Simulation summary

PET-MAD-S 1.6 (machine-learned potential) run on aluminum indium nitride (Al5InN6) in P4/mmm finished: bulk modulus K = 241 GPa
MACE-MPA-0 (machine-learned potential) run on ScInSi2O7 in C2 finished: bulk modulus K = 150 GPa
GGA-PBE run on rock-salt HfN in Fm-3m finished: bulk modulus K = 266 GPa; vs observed: bulk modulus = 260 GPa
PET-OMat-S (machine-learned potential) run on FePdNi2 intermetallic in Pmm2 finished: bulk modulus K = 137 GPa
MACE-MPA-0 (machine-learned potential) run on WNbMo2 intermetallic in Fm-3m finished: bulk modulus K = 317 GPa
GFN1-xTB (tight binding) run on C5Si in P-3m1 finished: bulk modulus K = 361 GPa
r2SCAN+rVV10 run on SnSeTe in P3m1, using the PtSeTe cell parameters finished: bulk modulus K = 133 GPa
PET-OMat-S (machine-learned potential) run on Sc2Sb2S3Te3 in Cm finished: bulk modulus K = 20 GPa
r²SCAN run on yttrium scandium aluminum nitride (YSc2AlN4) in P2/m finished: bulk modulus K = 202 GPa
SevenNet-l3i5 (machine-learned potential) run on rubidium potassium cadmium fluoride (RbKCd2F6) in P4/mmm finished: bulk modulus K = 56 GPa
Stillinger-Weber (force field) run on Cd3ZnS3Se in R3m finished: bulk modulus K = 65 GPa
GGA-PBEsol run on ScPdSn in F-43m finished: bulk modulus K = 105 GPa
GGA-PBE run on cubic VC finished: bulk modulus K = 309 GPa
PET-OMat-S (machine-learned potential) run on gallium aluminum nitride (GaAl3N4) in P-43m finished: bulk modulus K = 186 GPa
PET-OMAD-S (machine-learned potential) run on zirconium molybdenum nitride (ZrMoN2) in P-3m1 finished: bulk modulus K = 282 GPa
PET-MAD-S 1.6+D3(BJ) (machine-learned potential) run on Al4TeSe2S in P3m1 finished: bulk modulus K = 31 GPa
CHGNet 0.3.0 (machine-learned potential) run on fcc Ti finished: bulk modulus K = 83 GPa; vs observed: Ti (hcp alpha phase, P63/mmc): bulk modulus = 114 GPa (compression experiment)
MACE-MPA-0 (machine-learned potential) run on barium zirconium lead oxide (Ba3ZrPb2O9) in P-3m1 finished: bulk modulus K = 118 GPa
SevenNet-l3i5 (machine-learned potential) run on Al3P2As in P3m1 finished: bulk modulus K = 81 GPa
DFT-LDA run on SiGe7 in P-43m finished: bulk modulus K = 76 GPa
MACE-MPA-0 (machine-learned potential) run on tungsten palladium silicide (W3Pd2Si4) in C2/m finished: bulk modulus K = 235 GPa
PET-OMat-S (machine-learned potential) run on Ti2TaNi2Al11 intermetallic in P4mm finished: bulk modulus K = 113 GPa
GGA-PBE run on bcc Co (remark: doubtful: the cell is unstable against strain in DFT) finished: bulk modulus K = 203 GPa; vs observed: Co (P63/mmc): bulk modulus = 191.4 GPa (300 K)
PET-OMat-S (machine-learned potential) run on PtNi2GaAl2 intermetallic in Cmmm finished: bulk modulus K = 162 GPa
rigid-ion Morse (force field) run on strontium calcium zirconium oxide (SrCaZr2O6) in Imm2 finished: bulk modulus K = 174 GPa
PET-OMat-S (machine-learned potential) run on La2TiFeO6 in Fm-3m finished: bulk modulus K = 151 GPa
PET-OMat-S (machine-learned potential) run on PbSi4C5 in I-4m2 finished: bulk modulus K = 177 GPa
PET-OMat-S (machine-learned potential) run on AgAuCo2In8 intermetallic in P422 finished: bulk modulus K = 65 GPa
revPBE+D3(BJ) run on rock-salt BaO in Fm-3m finished: bulk modulus K = 70 GPa; vs observed: bulk modulus = 66.2 GPa (6-coordinated)
PET-OMAD-S (machine-learned potential) run on SiSn in P63mc finished: bulk modulus K = 58 GPa
rev-vdW-DF2 run on gold iodide (AuI) in P42/ncm finished: bulk modulus K = 16 GPa; vs observed: bulk modulus = 18.1 GPa (295 K, synchrotron powder XRD in a diamond-anvil cell to 3.3 GPa)
GFN1-xTB (tight binding) run on gold copper bromide (AuCu5Br6) in P3m1 finished: bulk modulus K = 47 GPa